{"formula": "wurtzite zinc oxide", "sg": "P63mc, hexagonal", "measured": "shear modulus 45.6 GPa (ceramic, pore-free), Young's modulus 129 GPa (approximate, value used for microwire), Poisson's ratio 0.358 (single crystal), longitudinal speed of sound 6.4 km/s (300 K), transverse speed of sound 2.84 km/s (Voigt-Reuss-Hill average of measured elastic constants)", "xc": "SevenNet-l3i5+D3(BJ) (machine-learned potential)", "G_H [GPa]": 37.18, "E_VRH [GPa]": 102.3, "total energy with respect to the P42/mnm structure [meV atom⁻¹]": -35.59, "Poisson's ratio ν_H in the Hill approximation": 0.376, "longitudinal sound velocity v_l (polycrystalline) [km/s]": 5.805, "isotropic aggregate V_S [km/s]": 2.586}
{"formula": "tetragonal BiCu2PS2", "sg": "I4/mmm, tetragonal", "xc": "MACE-MPA-0 (machine-learned potential)", "G_H [GPa]": 13.27, "E_VRH [GPa]": 36.50, "second-order elastic constant C11 [GPa]": 93.22, "second-order elastic constant C12 [GPa]": 34.78, "second-order elastic constant C13 [GPa]": 21.16, "second-order elastic constant C33 [GPa]": 98.05}
{"formula": "monoclinic Ta2NbWO8", "sg": "C2/m, monoclinic", "xc": "PET-OMat-S (machine-learned potential)", "G_H [GPa]": 76.52, "E_VRH [GPa]": 203.4, "Poisson's ratio ν_H in the Hill approximation": 0.329, "longitudinal sound velocity v_l (polycrystalline) [km/s]": 5.913, "isotropic aggregate V_S [km/s]": 2.984, "elastic Debye temperature θ_D [K]": 431.0}
{"formula": "monoclinic ordered TiSi0.625Ge0.375", "sg": "P2/m, monoclinic", "xc": "PET-MAD-S 1.6 (machine-learned potential)", "G_H [GPa]": 35.71, "E_VRH [GPa]": 97.74}
{"formula": "orthorhombic MgMn5Ir2", "sg": "Amm2, orthorhombic", "xc": "MACE-MPA-0 (machine-learned potential)", "G_H [GPa]": 52.54, "E_VRH [GPa]": 132.0, "Poisson's ratio ν_H in the Hill approximation": 0.256, "longitudinal sound velocity v_l (polycrystalline) [km/s]": 3.906, "isotropic aggregate V_S [km/s]": 2.236, "elastic Debye temperature θ_D [K]": 310.6}
{"formula": "trigonal InAl5P6", "sg": "P3m1, trigonal", "xc": "MACE-MPA-0+D3(BJ) (machine-learned potential)", "G_H [GPa]": 39.16, "E_VRH [GPa]": 102.7, "second-order elastic constant C11 [GPa]": 148.4, "second-order elastic constant C12 [GPa]": 72.35, "second-order elastic constant C13 [GPa]": 50.51, "second-order elastic constant C33 [GPa]": 170.9}
{"formula": "tetragonal ordered Si0.25Ge0.75", "sg": "P-4m2, tetragonal", "xc": "r2SCAN+rVV10", "G_H [GPa]": 59.59, "E_VRH [GPa]": 143.3, "second-order elastic constant C11 [GPa]": 168.3, "second-order elastic constant C12 [GPa]": 22.57, "second-order elastic constant C13 [GPa]": 50.60}
{"formula": "rock-salt indium nitride", "sg": "Fm-3m, cubic", "xc": "PBEsol", "G_H [GPa]": 104.9, "E_VRH [GPa]": 263.2, "second-order elastic constant C11 [GPa]": 287.9, "second-order elastic constant C12 [GPa]": 124.9, "second-order elastic constant C44 [GPa]": 124.1, "Poisson's ratio ν_H in the Hill approximation": 0.255}
{"formula": "anatase HfO2", "sg": "I41/amd", "measured": "HfO2 (P21/c): shear modulus 109.2 GPa (powder, sonic resonance at room temperature); HfO2 (monoclinic, P21/c): Young's modulus 240 GPa (298 K); HfO2 (phase not stated): Poisson's ratio 0.25 (bulk value)", "xc": "PBE", "G_H [GPa]": 47.62, "E_VRH [GPa]": 131.2, "total energy with respect to the P42/nmc structure [meV atom⁻¹]": -57.61, "Poisson's ratio ν_H in the Hill approximation": 0.378, "longitudinal sound velocity v_l (polycrystalline) [km/s]": 5.466}
{"formula": "WRuIr2O8", "sg": "Cmmm", "xc": "MACE-MPA-0 (machine-learned potential)", "G_H [GPa]": 75.14, "E_VRH [GPa]": 204.4, "Poisson's ratio ν_H in the Hill approximation": 0.360, "longitudinal sound velocity v_l (polycrystalline) [km/s]": 5.939, "isotropic aggregate V_S [km/s]": 2.777, "elastic Debye temperature θ_D [K]": 414.5}
{"formula": "orthorhombic ordered Ga0.5Al0.5As0.5Sb0.5", "sg": "Pmm2, orthorhombic", "xc": "PBEsol", "G_H [GPa]": 34.40, "E_VRH [GPa]": 86.70, "Poisson's ratio ν_H in the Hill approximation": 0.260, "Vickers hardness predicted by an empirical model [GPa]": 5.194, "longitudinal sound velocity v_l (polycrystalline) [km/s]": 4.734, "isotropic aggregate V_S [km/s]": 2.695}
{"formula": "purple plague (AuAl2)", "xc": "PET-OMat-S (machine-learned potential)", "G_H [GPa]": 3.26, "E_VRH [GPa]": 9.64, "second-order elastic constant C11 [GPa]": 80.29, "second-order elastic constant C12 [GPa]": 78.36, "second-order elastic constant C44 [GPa]": 6.88, "Poisson's ratio ν_H in the Hill approximation": 0.480}